Calculated properties

[PBE] LuSI (space group P42/mmc): calculated band gap = 1.63 eV
[HSE06] KCd(CO3)F (space group P-6c2): calculated band gap = 4.95 eV; vs lab value: KCd(CO3)F (P-6m2): optical gap = 5.46 eV (powder, UV-vis diffuse reflectance)
[HSEsol] Cs2PtAs2 (space group Cmcm): calculated band gap = 1.48 eV
[r2SCAN+rVV10] NaAcTe2 (space group Fm-3m): calculated band gap = 0.97 eV
[PBE] Ca4Cu3O7 (space group Immm): calculated band gap = 0.00 eV
[DD-r2SCANH with spin-orbit coupling] half-Heusler lithium zinc arsenide: calculated band gap = 1.53 eV; vs lab value: band gap = 1.5 eV (direct)
[HSE06] NaAg3HfTe4 (space group P-43m): calculated band gap = 2.48 eV
[r2SCAN+rVV10] TiVO4 (space group Cmc21): calculated band gap = 0.47 eV
[r2SCAN] MgMnS2 (space group P2221): calculated band gap = 1.99 eV
[HSE06] PbHgF4 (space group P4/mmm): calculated band gap = 3.25 eV
[r2SCAN+U] MgMnTc2O6 (space group R3): calculated band gap = 1.31 eV
[HSE06] Li2ZrTeO6 (space group R3): calculated band gap = 4.90 eV; vs lab value: band gap = 4.06 eV